Computed values

| Compound | Symmetry | System | Functional | Result | observed |
|---|---|---|---|---|---|
| triclinic KSeO₄ | P1̄ | - | r²SCAN | calculated Eg (direct) 4.057 eV | - |
| SiBr4 | I-43m | at 0.5 GPa | revM06 | calculated Eg (direct) 7.237 eV | - |
| cubic KSbF₆ | Fm3̄m | +1.5% uniaxial strain along [001] | GW (G0W0@PBE) | calculated Eg (direct) 10.45 eV | - |
| tetragonal ordered PbS₀.₅Se₀.₅ | I4₁/amd | - | HSE06 | calculated Eg (direct) 0.837 eV | PbS0.5Se0.5 (alloy, Fm-3m): band gap 0.33 eV (300 K) |
| monoclinic Li₂CdSiS₂Se₂ | Cc | +0.75% biaxial strain in the (001) plane | HSE12 | calculated Eg (direct) 3.325 eV | - |
| rhombohedral MgAl₁₀O₁₆ | R3m | -1.6% uniaxial strain along [1-100] | HSE06 | calculated Eg (direct) 6.737 eV; strain energy Es 2.614 meV per atom; uniaxial stress (tension positive) -5.373 GPa | - |
| orthorhombic Ca₂MgSbBi | Cmc2₁ | - | PBE0 | calculated Eg (direct) 1.538 eV | - |
| orthorhombic Ge₂Si₇C | Imm2 | - | vdW-DF2 | calculated Eg (direct) 0.187 eV | - |
| Ag4Zn2TiGeSe8 | C2 | - | HSE06 | calculated Eg (direct) 1.872 eV | - |
| C6H2Ga2Cl2O4 | P-1 | - | HSE06+D3 | calculated Eg (direct) 2.538 eV | - |
| monoclinic MgCd₂Te₃ | C2 | - | HISS+SOC | calculated Eg (direct) 1.796 eV; hole effective mass mh* harmonically averaged over directions 0.385 m_0 | - |
| monoclinic TlCu₃Se₂ | C2/m | - | HSE06 | calculated Eg (direct) 1.121 eV | - |
| trigonal Hf₃ZrS₅Se₃ | P3m1 | - | r2SCAN+D3(BJ) | calculated Eg (direct) 1.277 eV | - |
| orthorhombic Sr₂Al₂O₅ | Immm | - | HSE06 | calculated Eg (direct) 3.782 eV | - |
| orthorhombic AuCuS | Cmcm | - | TASK | calculated Eg (direct) 0.778 eV | - |
| triclinic Cd₂SnPbP₃Bi | P1 | - | HSE06 | calculated Eg (direct) 0.193 eV | - |
| monoclinic AsO₂ | C2/c | - | GW (G0W0@r2SCAN) | calculated Eg (direct) 3.958 eV | - |
| orthorhombic Ga₄Al₃P₄As₃ | Imm2 | - | PBEsol | calculated Eg (direct) 1.079 eV | - |
| tetragonal K₂TeAt₆ | I4/m | - | r2SCAN+rVV10 | calculated Eg (direct) 1.577 eV | - |
| orthorhombic Cd₃Be₂Se₄Te | Imm2 | - | HISS+SOC | calculated Eg (direct) 1.881 eV | - |
| monoclinic Ba₂GeSe₄ | P2₁/m | - | PBEsol | calculated Eg (direct) 1.280 eV | - |
| tetragonal WO₃ | P4/nmm | +6.75% shear strain between [100] and [001] | HSE06 | calculated Eg (direct) 1.730 eV; strain energy Es 12.40 meV per atom; shear stress τ 4.213 GPa | unstrained WO3 (P21/c): smallest direct gap 3.5 eV (direct optical gap, photoelectrochemical) |
| K2BrI | P4/mmm | - | r²SCAN | calculated Eg (direct) 4.719 eV | - |
| monoclinic C₆H₆Se₆ | P2₁/c | on the lattice of C6H6S6 | r2SCAN+D3(BJ) | calculated Eg (direct) 1.879 eV | - |